When TaN (P-62m) is measured, the bulk modulus is 288 GPa (powder, synchrotron X-ray diffraction in a diamond anvil cell). When TaN in P-62m is calculated with r2SCAN, Reuss's bound at 300 K, the Reuss bulk modulus K_R at 300 K (r2SCAN) is 317.4 GPa.